* Sn4SSe2Te in Pm, on the lattice of Ge4SSe2Te: rev-vdW-DF2 (remark: doubtful) near-Fermi-level density of states (DOS, window half-width ≈ 0.2 eV) 0.060 states/eV per atom
* Ni2CuSn in Amm2, +3.38% shear strain between [010] and [001]: PET-OMat-S (machine-learned potential) strain energy Es 2.269 meV/atom, τ 1.634 GPa
* CdSnO2 in P4/nmm, at 6 GPa: revPBE calculated band gap 0.0 eV
* KCaLuH6 in P-6m2: PBE+D4 (remark: doubtful: it includes the strain energy of another functional's geometry) E_f -0.4 eV/atom
* GeSi2 in P-3m1, -1.2% uniaxial strain along [1-100]: DFT (PBE) (remark: doubtful: the k-points may have missed a band edge, or a crossing of bands) electron effective mass m* 0.27 m0
* SrCaNi4As4 in C2/m, +3% uniaxial strain along [100], other dimensions held: DFT (PBE) near-Fermi-level density of states (DOS, window half-width ≈ 0.2 eV) 0.558 states/eV per atom
* NbMn2Al in Fm-3m, spins ferromagnetic: DFT-LDA near-Fermi-level density of states (DOS, window half-width ≈ 0.4 eV) 0.831 states/eV per atom, degree of spin polarisation around EF -66.07 %, largest local magnetic moment (spin contribution) 1.132 Bohr magnetons
* HfZr2N3 in P63/mmc: DFT (PBE) near-Fermi-level density of states (DOS, window half-width ≈ 0.4 eV) 0.261 states/eV per atom
* MgSn2O5 in Cmcm, +2% uniaxial strain along [010]: DFT (PBE) (remark: doubtful) harmonic mean of the directional hole effective masses 1.610 m0
* Au4InSb in F-43m: DFT (PBEsol) volumetric mass density 14.05 g/cm3, average nearest-neighbor distance 2.936 Å, unit cell dimension a 7.853 Å, average distance from the Sb site to its 16 nearest neighbors 3.292 Å
* MnHgSe2 in Cm, +3% uniaxial strain along [001]: DFT (PBE) unit cell dimension a 7.375 Å, lattice constant b 4.247 Å, c-axis lattice parameter 7.603 Å, volumetric mass density 6.174 g/cm3, average nearest-neighbor distance 2.575 Å, distance from manganese to the closest atom in its first coordination shell 2.534 Å
* tetragonal rutile tin(IV) oxide, at 12 GPa: DFT (PBEsol) harmonic mean of the directional hole effective masses 1.317 m0
* CoInSn2 in P-6m2: MACE-MPA-0 (machine-learned potential) lowest zone-centre optic mode frequency (negative when imaginary) 49.60 1/cm
* Re2MoO9 in I4/mmm, I4/mmm order with 67% unlike pairs: DFT-LDA mean atomic volume 13 Å3/atom
* MgS in P63mc: DFT (PBE) calculated band gap 3.4 eV
* SrH2 (strontium dihydride) in Fm-3m: DFT (PBE) mean atomic volume 17 Å3/atom; vs observed: SrH2 (Pnma): volume 14.93 Å³/atom (293 K, diffraction)
* SbGaSeTe2 in R3m: PBE+D3(BJ) mean atomic volume 27 Å3/atom
* Ga3AlB2P6 in P-6m2: DFT-LDA (remark: doubtful: it includes the strain energy of another functional's geometry) E_f 0.3 eV/atom
* ZrS2 (zirconium disulphide), ultrathin sheet: HSEsol ionization potential 7.0 eV
* PbCdSeTe in R3m, -1.5% uniaxial strain along [11-20]: DFT-LDA strain energy Es 1.153 meV/atom, applied uniaxial stress (σ > 0 for tension) -0.916 GPa
* Cs2LiAlI6 in P4/mmm: DFT (PBEsol) volumetric mass density 4.608 g/cm3, average nearest-neighbor distance 2.994 Å, unit cell dimension a 5.746 Å, c-axis lattice parameter 11.58 Å, average distance from the Al site to its 6 nearest neighbors 2.785 Å
* NbAlB4 in Pmmm: LAK near-Fermi-level density of states (DOS, window half-width ≈ 0.2 eV) 0.197 states/eV per atom
* SnF2 (tin difluoride) in P41212, started as P41212: DFT (PBE) mean atomic volume 19 Å3/atom; vs observed: SnF2 (P212121): volume 18.11 Å³/atom (diffraction)
* TaAs in I41md, +0.5% biaxial strain in the (001) plane: MACE-MPA-0 (machine-learned potential) (remark: without LO-TO splitting) highest phonon wavenumber at q = 0 (without LO–TO splitting) 253 1/cm; vs observed: TaAs (I41md): highest zone-centre phonon 261 cm⁻¹ (at room temperature, by polarised Raman scattering, on a single crystal)